Calculated properties

compound, space group, system, functional, remark, result, measured
zinc-blende SnC, -, "boron substituting for tin, x_B = 25%", revPBE, doubtful, total magnetic moment per cell 0.000 Bohr magnetons; largest on-site spin moment 0.000 Bohr magnetons, -
ordered Hf0.75Zr0.25Se0.25S0.75Te, Cm, -, PBE+D3(BJ), -, volume 25.8 Å^3/atom, -
Mg6Se2STe3, P-62m, -, LDA, doubtful: it includes the strain energy of another functional's geometry, heat of formation -1.05 eV/atom, -
ordered Hf0.5Zr0.5N(11-20), P-6m2, thickness t = 6.3 Å, optB88-vdW, -, density of states N(E) averaged over approximately E_F ± 0.2 eV 0.549 states/eV per atom, -
HfZrTi2NbN5, Imm2, -, LDA, doubtful: it includes the strain energy of another functional's geometry, heat of formation -1.97 eV/atom, -
TiS, -, "(11-20) slab, around 11 angstroms thick, outermost sulfur swapped out for oxygen", PW91, -, electron work function 3.08 eV, -
MnP-type PtGe, Pnma, "(010) surface, 9.2 Å film", PBE, -, electron work function 4.83 eV, -
ordered Hf0.2Ti0.8N, R-3m, "oxygen substituting for nitrogen (site 2 of 3), x_O = 20%", r2SCAN, -, cell length a 3.027 Å; average distance from the dopant site to its 6 nearest neighbors 2.257 Å; relative change in mean atomic volume 0.336 %, -
Ag2Na2OTe(100), Cmm2, thickness t = 16.3 Å, PBE+D3(BJ), -, electron affinity χ 2.67 eV, -
HfReSi, P31m, "neutral Hf-on-Re antisite, 27-atom cell", rSCAN, -, density of states N(E) averaged over approximately E_F ± 0.4 eV 0.341 states/eV per atom, -
CoPd, C2/m, "(100) surface, 17.4 Å film", PET-OMat-S (machine-learned potential), -, γ_surf 1.52 J/m^2, -
anti-PbCl2-type Cs2Se, -, -, r2SCAN, -, cell length a 8.919 Å; b 5.559 Å; c-axis lattice parameter 10.88 Å, -
TaNbO5(100), Pmn21, thickness t = 7.6 Å, PBEsol, -, ionization energy 6.25 eV, -
SnGe3SSe3, R3m, "neutral Se vacancy (site 2 of 3), 32-atom cell, from the pure elements", TPSS, doubtful: it includes the strain energy of another functional's geometry, formation energy 2.20 eV, -
W3MoS2Te6, Pm, "Cl substituting for Te (site 1 of 6), 8.33% Cl", r2SCAN+D3(BJ), -, cell length a 6.209 Å; b 3.387 Å; c-axis lattice parameter 13.72 Å; average distance from the dopant site to its 3 nearest neighbors 2.706 Å; relative change in mean atomic volume -1.057 %, -
ordered In0.4Al0.6Sb, Cm, "neutral indium on the aluminum site (site 1 of 3), supercell of 30 atoms", PBE, -, mean radial displacement of the defect's first coordination shell (positive outward) 0.126 Å; largest displacement magnitude among host-lattice atoms 0.144 Å, -
Ti3Ta3Al2C4, P-3m1, "niobium substituting for tantalum (6-fold site), substituted fraction x = 1/12", r2SCAN, -, density of states N(E) averaged over approximately E_F ± 0.4 eV 0.297 states/eV per atom, -
Fe(001), Fm-3m, thickness t = 3.4 Å, r2SCAN, doubtful, calculated E_g 0.00 eV, "bulk Fe (Im-3m): band gap 0 eV (a metal, no gap)"
Y2Sc3N5, R-3m, "neutral vacancy on the yttrium sublattice, supercell of 30 atoms", LDA, -, mean radial displacement of the defect's first coordination shell (positive outward) 0.171 Å; largest displacement magnitude among host-lattice atoms 0.174 Å, -
Pt3Se4Te2, C2/m, -, PET-OMAD-S (machine-learned potential), doubtful: it relaxed to a cell whose proportions differ from the given one's by over 8%, lowest optical phonon frequency at Γ (imaginary shown as negative) 58.30 1/cm, -
HfNbC2(11-20), R-3m, thickness t = 8.0 Å, PBE, -, γ_surf 3.25 J/m^2, -
ordered W0.5Mo0.5(100), Cmmm, thickness t = 6.3 Å, rev-vdW-DF2, doubtful: it includes the strain energy of another functional's geometry, γ_surf 3.95 J/m^2, -
zinc-blende ZnTe, -, "neutral zinc on the tellurium site, supercell of 32 atoms", PBE, -, mean radial displacement of the defect's first coordination shell (positive outward) -0.081 Å; largest displacement magnitude among host-lattice atoms 0.081 Å, -
Ba2CuO3, -, "(001) slab, approximately 13 Å thick, indexed in the ordered unit cell, with Ca on the outermost Ba sites", PBEsol, -, nearest-neighbor distance averaged over all atoms 2.126 Å; geometric thickness (center to center of the outermost atoms) 10.17 Å; d_NN between a substituted site and the rest of the film 2.425 Å, -
NiAgIn4(100), I422, thickness t = 6.8 Å, PBE, -, density of states N(E) averaged over approximately E_F ± 0.2 eV 0.557 states/eV per atom, -
Sr2PH(11-20), P3m1, thickness t = 6.6 Å, HSE06, -, electron affinity χ 1.90 eV, -
TiNbCN, P4/mmm, -, PET-MAD-S 1.6 (machine-learned potential), -, heat of formation -1.27 eV/atom, -
Cu4TiS4, I-42m, "(001) surface, 15.7 Å film", PBEsol, -, γ_surf 0.34 J/m^2, -
Ni2GaAs(100), Pmn21, thickness t = 5.2 Å, PBEsol, doubtful: it includes the strain energy of another functional's geometry, γ_surf 1.52 J/m^2, -
Na2Au(101), I4/mcm, thickness t = 11.2 Å, LDA, doubtful, density of states N(E) averaged over approximately E_F ± 0.2 eV 0.324 states/eV per atom, -
As2Se3, C2/m, "free-standing 2D crystal, 1-layer slab", HSE06, -, calculated E_g 1.30 eV, bulk As2Se3 (amorphous): optical gap 1.7 eV (optical absorption edge)
YGa2(11-20), P6/mmm, thickness t = 10.6 Å, PBE, -, density of states N(E) averaged over approximately E_F ± 0.2 eV 0.702 states/eV per atom, -